* trigonal LiPdGaF6 in P-31c: SCAN theoretical bandgap energy 0.0 eV
* Ga3AlAs4 in P3m1, +1% biaxial strain in the (0001) plane: optB88-vdW theoretical bandgap energy 0.4 eV; vs experiment: Ga0.75Al0.25As (alloy, F-43m): band gap = 1.81 eV (film, 300 K, direct, reflectivity)
* beta-Mn2V2O7 in C2/m: B3LYP theoretical bandgap energy 1.8 eV; vs experiment: band gap = 1.75 eV (beta, monoclinic thortveitite-like, powder, UV-vis diffuse reflectance)
* trigonal Al6As5Sb in P3m1, +0.5% biaxial strain in the (0001) plane: HSE06@PBE theoretical bandgap energy 1.3 eV
* rhombohedral MgZn4O5 in R3m: r2SCAN theoretical bandgap energy 1.4 eV; vs experiment: Zn0.8Mg0.2O (alloy, wurtzite, P63mc): optical gap = 3.75 eV (film, 300 K, nominal composition, Mg fraction 0.1725 by EDX, Tauc plot of absorption)
* tetragonal YTaO4 in P-4m2, at 2 GPa: HSEsol theoretical bandgap energy 3.9 eV; vs experiment: YTaO4 (phase not stated): optical gap = 5.1 eV (undoped, absorption and luminescence spectra)
* trigonal SrAs2O6 in P-31m, at 8 GPa: GW (G₀W₀@PBE) theoretical bandgap energy 6.6 eV
* monoclinic Nb3TiC2 in Cm: PBEsol theoretical bandgap energy 0.0 eV
* rhombohedral Li4Rh2HgSi in R3m: LDA theoretical bandgap energy 0.0 eV
* orthorhombic CdMgSSe in Pmm2: GW (G₀W₀@PBE) theoretical bandgap energy 2.7 eV
* WMoSe4 in P-6m2, +0.75% biaxial strain in the (0001) plane: GW (G₀W₀@PBEsol) theoretical bandgap energy 1.1 eV; vs experiment: Mo0.5W0.5Se2 (monolayer, P63/mmc): optical gap = 1.65 eV (monolayer, 12 K, photoluminescence)
* h-BN in P63/mmc, at 2 GPa: HSE06@PBE theoretical bandgap energy 4.6 eV; vs experiment: BN (hexagonal, P63/mmc) at ambient pressure: band gap = 6.4 eV (approximate)
* Ba2SnRuO6 in Fm-3m: RPBE theoretical bandgap energy 0.0 eV
* zinc-blende AlN, -0.8% biaxial strain in the (001) plane: HSE06 theoretical bandgap energy 4.5 eV; vs experiment: unstrained AlN (zinc blende, F-43m): band gap = 5.34 eV (indirect)
* orthorhombic TiGeSi2O8 in Immm: LDA theoretical bandgap energy 1.5 eV
* Na2AlInSi4O12 in C2, -1.2% biaxial strain in the (001) plane: PBE0@PBE theoretical bandgap energy 6.9 eV